{"compound": "NbWTe4", "space_group": "P-3m1, #164", "method": "rev-vdW-DF2", "volume [Å³/atom]": 26.1}
{"compound": "SiGe", "space_group": "Pmma", "method": "DFT (PBEsol)", "volume [Å³/atom]": 21.4}
{"compound": "Pb2ZrNbO6", "space_group": "Pmm2, #25", "method": "MACE-MPA-0 (machine-learned potential)", "volume [Å³/atom]": 14.8}
{"compound": "HfTaPd2Si4", "space_group": "Pm, #6", "system": "-1% equibiaxial strain in (100)", "method": "r2SCAN meta-GGA", "volume [Å³/atom]": 15.7}
{"compound": "rutile WO2", "space_group": "P4_2/mnm, #136", "expt.": "WO2 (P21/c): volume 11.09 Å³/atom (diffraction)", "method": "r2SCAN meta-GGA", "volume [Å³/atom]": 11.0}
{"compound": "IrNi2Cu2", "space_group": "I4/mmm, #139", "method": "PET-OMat-S (machine-learned potential)", "volume [Å³/atom]": 12.1}
{"compound": "Sr3Co3Cu5Cd4", "space_group": "P6_3mc, #186", "method": "DFT (PBE)", "volume [Å³/atom]": 19.8}
{"compound": "HfTa2NbN4", "space_group": "P-6m2", "system": "P-6m2 order with 20% unlike pairs", "method": "DFT (PBEsol)", "volume [Å³/atom]": 10.6}
{"compound": "Eu2Ag2Cd", "space_group": "P4/mbm", "method": "PBE+U", "volume [Å³/atom]": 28.9}
{"compound": "Si4Ge3C", "space_group": "P-43m", "system": "-3% biaxial strain in the (001) plane", "method": "r2SCAN meta-GGA", "volume [Å³/atom]": 17.3}
{"compound": "C15 ZrZn2", "space_group": "Fd-3m", "system": "at 4 GPa", "expt.": "ZrZn2 (Fd-3m) at ambient pressure: volume 16.86 Å³/atom (diffraction)", "method": "PET-MAD-S 1.6 (machine-learned potential)", "volume [Å³/atom]": 15.8}
{"compound": "ZrTiN2", "space_group": "P-6m2, #187", "method": "DFT (PBE)", "volume [Å³/atom]": 11.2}
{"compound": "Ge5STe4", "space_group": "Cm, #8", "system": "+2.4% equibiaxial strain in (001)", "method": "DFT (PBEsol)", "volume [Å³/atom]": 25.4}
{"compound": "wurtzite HgSe", "expt.": "HgSe (F-43m): volume 28.07 Å³/atom (diffraction)", "method": "LAK", "volume [Å³/atom]": 31.6}
{"compound": "LiZr2S4", "space_group": "C2/m, #12", "method": "DFT (PBEsol)", "volume [Å³/atom]": 19.6}
{"compound": "GeTi3O8", "space_group": "P312", "system": "-4.5% uniaxial strain along [0001]", "method": "r2SCAN meta-GGA", "volume [Å³/atom]": 22.7}